DFT results

At the r2SCANh level, CuGePS (Pca21, no. 29) shows a calculated min. direct gap of 1.52 eV, a calculated electronic band gap E_g with SOC included of 1.23 eV, a crystal density of 4.42 g/cc and a decomposition energy (negative if stable) of 6 meV/atom.
At the r2SCAN level, the (11-2) surface of SrPd3P2 (C2/m) shows a work function φ of 3.76 eV.
According to r2SCAN, Cu2HgGeSeS3 (Cm) has a r2SCAN electron-phonon coupling constant λ at a doping of 0.05 holes per atom of 0.154, a r2SCAN ω_ln for hole doping of 0.05 per atom of 12.0 meV, a superconducting critical temperature T_c at a hole doping of 0.05 per atom (anisotropic theory, r2SCAN) of 0.0 K and a SC transition temperature (r2SCAN, hole-doped, 0.05 h⁺/atom) of 0.0 K.
In the lab, BaZrN2 (P4/nmm) shows a smallest direct gap of 1.99 eV (298 K, diffuse reflectance). According to HSE06, BaZrN2 (P4/nmm, no. 129) has a calculated min. direct gap of 2.07 eV.
According to r2SCAN, Al5Sb3Te3 (Pmm2, no. 25) (remark: without LO-TO splitting) has a highest phonon wavenumber at q = 0 (without LO–TO splitting) of 360 cm⁻¹.
At the r2SCAN level, SrLaMnNbO6 (Pc, no. 7) shows a V/N of 13.2 A^3/atom.
At the r2SCAN level, Cs3BAsP(110) surface (Cc, no. 9) shows a surface energy per unit area of 0.20 J m-2.
According to r2SCAN, BaCu3Ge2 (P6/mmm, no. 191) has a calculated electronic band gap of 0.00 eV.
According to Boltzmann equation in r2SCAN, with Li's mass set to 28, LiSiBO4 (I-4, no. 82) (temperature: 300, mass of: Li, mass: 28.0) has an off-diagonal share of the phonon thermal conductivity at 300 K from r2SCAN Boltzmann transport with one atomic species assigned a different mass of 1.71 %, a relative weight of four-phonon processes in the scattering of heat-conducting phonons at 300 K after changing the mass of one atomic species (r2SCAN Boltzmann transport) of 7.8 %, a mean free path above which phonons carry half of the heat at 300 K (Boltzmann transport equation, r²SCAN, altered mass for one element) of 51.4 nm, a BTE-calculated LTC along the a axis at 300 K using r2SCAN with one element assigned a different mass of 14.95 W/m·K, a r2SCAN lattice thermal conductivity κ_lat in the b direction at 300 K from the Boltzmann transport equation with one element's mass altered of 14.95 W/m·K and a κ_L along c at 300 K (r2SCAN BTE, mass of one atomic species changed) of 14.72 W/m·K.
Experimentally, Cs3Bi (Fm-3m) has a band gap of 0.55 eV (β). According to HSE06, Cs3Bi (Fm-3m, no. 225) has a calculated electronic band gap of 0.96 eV.
In experiments on CuScO2 (R-3m), the optical gap is 3.88 eV (3-layer polytype, powder, UV-vis absorption spectra). At the r2SCAN level, delafossite CuScO2 (R-3m) shows a calculated min. direct gap of 2.47 eV.
At the HSE06 level, Lu2Sn2O7 (Fd-3m, no. 227) shows a maximum directional lattice thermal conductivity κ_lat at T = 300 K (BTE with HSE06 force constants) of 2.20 W/m·K.
At the an independent-particle absorption spectrum (r2SCAN, shifted to HSE06's gap) level, Zn3In2O6 (P1) shows a calculated optical absorption edge minus bandgap of 0.04 eV, a birefringence (λ = 589 nm) of 0.036 and a refractive index at 589 nm of 2.06.
At the spin-polarised G₀W₀@r2SCAN level, Mg3NiO4 (Pm-3m, no. 221) (start: r²SCAN) shows a lowest empty d level relative to the conduction band minimum (G0W0 on top of r²SCAN) of 0.00 eV.
According to HSE06 with spin-orbit coupling where it matters, over all directions, CdIn2GeAs4 (I-42m, no. 121) has a CBM effective mass of 0.04 mₑ.
At the r2SCAN level, Al4GeO7 (Pmn21, no. 31) shows an optical dielectric constant calculated with r2SCAN of 2.87.
According to time-dependent r2SCAN, MgC4N2H4Cl2 (Cmmm, no. 65) has a main peak position of the TDDFT energy-loss function of 22.9 eV.
According to r2SCAN+rVV10, Ir2S3 (Pbcn, no. 60) has a K_0 of 198 GPa.
According to Boltzmann equation in r2SCAN+rVV10, with S's mass set to 79, MgZnTeS (R3m, no. 160) (temperature: 300, grain: 20, mass of: S, mass: 79.0) has an off-diagonal share of the phonon thermal conductivity at 300 K from r2SCAN Boltzmann transport with one atomic species assigned a different mass of 0.39 %, a relative weight of four-phonon processes in the scattering of heat-conducting phonons at 300 K after changing the mass of one atomic species (r2SCAN Boltzmann transport) of 14.8 %, a mean free path above which phonons carry half of the heat at 300 K (Boltzmann transport equation, r²SCAN, altered mass for one element) of 99.3 nm, a BTE-calculated LTC along the a axis at 300 K using r2SCAN with one element assigned a different mass of 17.61 W/m·K, a r2SCAN lattice thermal conductivity κ_lat in the b direction at 300 K from the Boltzmann transport equation with one element's mass altered of 17.61 W/m·K and a κ_L along c at 300 K (r2SCAN BTE, mass of one atomic species changed) of 12.76 W/m·K.
At the the bands' velocities (r2SCAN, with PBEsol's spin-orbit correction) level, HfTaC2 (R-3m, no. 166) shows an unscreened plasma frequency (r2SCAN, spin-orbit corrected where applicable) of 6.40 eV.
According to r2SCAN, Sr2CuGa3 (P6/mmm, no. 191) has a formation energy of -0.43 eV/atom.
According to r2SCAN, elpasolite Rb2KGaF6 has a magnetic moment of 0.00 μB per atom.
Experimentally, Mg2Si (Fm-3m) has a linear thermal expansion coefficient of 14.8 10⁻⁶/K (CaF2 type) and a Grüneisen parameter of 1.17 (polycrystal, 295 K, macroscopic value from thermal expansion and calorimetry). According to r2SCAN, quasi-harmonic to first order, Mg2Si (Fm-3m, no. 225) has a mean linear thermal expansion coefficient at 300 K from r2SCAN of 13.76 10⁻⁶/K, an average linear thermal expansion coefficient from 300 to 1000 K calculated with r2SCAN of 14.9 10⁻⁶/K, a r2SCAN-calculated mean Grüneisen constant at 300 K of 1.34 and an isochoric temperature derivative of pressure at 300 K from r2SCAN of 2.34 MPa/K.
According to r2SCAN, the (10-10) surface of Sc3SiN2 (P63/mmc) has a work function φ of 2.85 eV.